Simulation summary

PBE predicts that PbTa2SiC2Ge2 (P2) has an average bond length from Si to its 2 closest atoms of 1.889 angstrom and an average bond length from Ta to its 2 closest atoms of 2.031 angstrom.
SevenNet-l3i5 (machine-learned potential) predicts that CoV2Se4 (C2/m) has a volume of 17 Å3/atom.
r2SCAN predicts that rhombohedral ordered Lu<sub>3</sub>Al<sub>0.5</sub>Ga<sub>0.5</sub>O<sub>6</sub> (R-3, rhombohedral) has a formation energy from the elements of -3.6 eV atom⁻¹.
MACE-MPA-0 (machine-learned potential) predicts that the (11-20) surface of BeZnO2 (P3m1) (8.9 Å film) has an E<sub>surf</sub> of 0.5 J/m2.
TPSS gives L12-ordered Fe<sub>3</sub>Pt an electronic density of states near the Fermi level (within about 0.4 eV) of 1.107 states/eV per atom, a spin polarization P close to the Fermi level of -44.18 % and a maximum site-projected spin moment of 2.687 Bohr magnetons. As measured, it has an ordered moment of 2.7 μB (Cu3Au type, for Fe, 4.2 K, atomically ordered).
r2SCAN gives a neutral C interstitial defect in face-centered cubic palladium (supercell size: 27 atoms) (remark: doubtful) an electronic density of states near the Fermi level (within about 0.4 eV) of 1.258 states/eV per atom.
PBEsol gives a N-on-O substitution (site 4 of 4) in orthorhombic ordered Sn<sub>0.75</sub>Ge<sub>0.25</sub>O<sub>2</sub> (Pmmm, orthorhombic) (on 1 of 16 sublattice sites) an a of 3.154 angstrom, a unit-cell parameter b of 6.624 angstrom, a unit-cell edge length c of 6.689 angstrom, a doped-site bond distance d<sub>avg</sub>, averaged over the 3 nearest neighbours of 2.063 angstrom and a per-atom volume change ΔV/V<sub>0</sub> of 0.867 %.
PBE predicts that rock-salt YN (Fm-3m) has a volume of 15 Å3/atom. In the lab, it shows a volume of 14.65 Å³/atom (diffraction).
PBE gives trigonal ordered In<sub>0.5</sub>Al<sub>0.5</sub>As<sub>0.5</sub>Sb<sub>0.5</sub> (11-20) (P3m1, trigonal) (8.5 Å thick) (remark: doubtful: it includes the strain energy of another functional's geometry) an E<sub>surf</sub> of 0.3 J/m2.
SevenNet-l3i5 (machine-learned potential) gives θ-aluminium oxide a volume of 10 Å3/atom. Measurements on it find a volume of 9.37 Å³/atom (diffraction).
PBE predicts that tetragonal NaAgCl<sub>2</sub> (110) (P4/mmm, tetragonal) (11.0 Å thick) has a theoretical energy gap of 1.5 eV.
LDA gives a sheet of Hf3TaS3Se5 (Pm) (1 layer) (remark: doubtful: it includes the strain energy of another functional's geometry) a formation energy from the elements of -1.3 eV atom⁻¹.